Formula & Symmetry & System & Method & Result & expt. \\
\hline
fcc Pd & - & at 2.5 gigapascals & DFT (PBEsol) & a 3.858 Å; volumetric mass density 12.31 g/cm3; average nearest-neighbour interatomic distance 2.728 Å; distance from palladium to the closest atom in its first coordination shell 2.728 Å; maximum first-shell bond length around palladium 2.728 Å; relative volume change -1.179 % & Pd (cubic, Fm-3m) at ambient pressure: a = 3.89 Å, density = 12 g/cm³ (293 K) \\
TaVSe$_5$ & I4mm, No. 107 & - & DFT (PBEsol) & a 6.570 Å; c-axis length 11.71 Å; volumetric mass density 4.117 g/cm3; average nearest-neighbour interatomic distance 2.331 Å; distance from tantalum to the closest atom in its first coordination shell 2.357 Å; maximum first-shell bond length around tantalum 2.454 Å & - \\
hexagonal WC & P-6m2 & -0.5% biaxial strain in the (0001) plane & DFT (PBE) & a 2.910 Å; c-axis length 2.855 Å; volumetric mass density 15.54 g/cm3; average nearest-neighbour interatomic distance 2.204 Å; distance from tungsten to the closest atom in its first coordination shell 2.204 Å; maximum first-shell bond length around tungsten 2.204 Å & unstrained WC (hP2, P-6m2): a = 2.91 Å; unstrained WC (hexagonal, P-6m2): density = 15.65 g/cm³ (298 K) \\
In$_3$Sb & Pm$\bar{3}$m, No. 221 & - & DFT-LDA & a 4.651 Å; volumetric mass density 7.697 g/cm3; average nearest-neighbour interatomic distance 3.288 Å & - \\
wurtzite ZnSe & - & +1% biaxial strain parallel to (0001) & DFT (PBE) & a 4.091 Å; c-axis length 6.615 Å; volumetric mass density 5.001 g/cm3; average nearest-neighbour interatomic distance 2.492 Å; distance from zinc to the closest atom in its first coordination shell 2.492 Å; maximum first-shell bond length around zinc 2.499 Å & unstrained ZnSe (P63mc): a = 4.003, c = 6.54 Å (single crystal); unstrained ZnSe (wurtzite, P63mc): density = 5.26 g/cm³ (300 K) \\
Rh$_2$Ni$_3$Al$_{10}$ & P4/mmm, No. 123 & +3% biaxial strain parallel to (001) & DFT (PBEsol) & a 4.295 Å; c-axis length 13.28 Å; volumetric mass density 4.420 g/cm3; average nearest-neighbour interatomic distance 2.512 Å; distance from nickel to the closest atom in its first coordination shell 2.488 Å; maximum first-shell bond length around nickel 2.674 Å & - \\
B2 TiPd & Pm$\bar{3}$m, No. 221 & - & r2SCAN meta-GGA & a 3.160 Å; volumetric mass density 8.121 g/cm3; average nearest-neighbour interatomic distance 2.736 Å & a = 3.18 Å (diffraction) \\
ordered Ga$_{0.5}$Al$_{0.5}$As$_{0.5}$Sb$_{0.5}$ & R3m, No. 160 & +1.6% biaxial strain parallel to (0001) & DFT (PBE) & a 4.314 Å; c-axis length 20.61 Å; volumetric mass density 4.399 g/cm3; average nearest-neighbour interatomic distance 2.559 Å; distance from antimony to the closest atom in its first coordination shell 2.662 Å; maximum first-shell bond length around antimony 2.690 Å & - \\
TaRuRhCo & Pmmm, No. 47 & +1.5% uniaxial deformation along [010] & DFT (PBEsol) & a 3.712 Å; length of lattice vector b 3.827 Å; c-axis length 3.800 Å; volumetric mass density 13.66 g/cm3; average nearest-neighbour interatomic distance 2.656 Å; distance from tantalum to the closest atom in its first coordination shell 2.656 Å & - \\
K$_4$ZnBiAs & R3m, No. 160 & - & DFT (PBE) & a 5.974 Å; c-axis length 28.41 Å; volumetric mass density 2.869 g/cm3; average nearest-neighbour interatomic distance 3.051 Å; distance from arsenic to the closest atom in its first coordination shell 2.315 Å; maximum first-shell bond length around arsenic 2.315 Å & - \\
orthorhombic CsPbBr$_3$ & Pnma, No. 62 & +1.2% biaxial strain parallel to (001) & DFT (PBEsol) & a 9.793 Å; length of lattice vector b 4.597 Å; c-axis length 16.48 Å; volumetric mass density 5.191 g/cm3; average nearest-neighbour interatomic distance 3.092 Å; distance from bromine to the closest atom in its first coordination shell 2.855 Å & CsPbBr3 (perovskite, Pnma): a = 5.874 Å (on the paper's own axes); unstrained CsPbBr3 (orthorhombic, Pnma): density = 4.86 g/cm³ \\
CaHf$_2$W$_2$S$_6$ & P4/mmm, No. 123 & at 15 gigapascals & DFT (PBEsol) & a 4.660 Å; c-axis length 8.540 Å; volumetric mass density 8.571 g/cm3; average nearest-neighbour interatomic distance 2.437 Å; distance from calcium to the closest atom in its first coordination shell 2.990 Å; maximum first-shell bond length around calcium 3.295 Å & - \\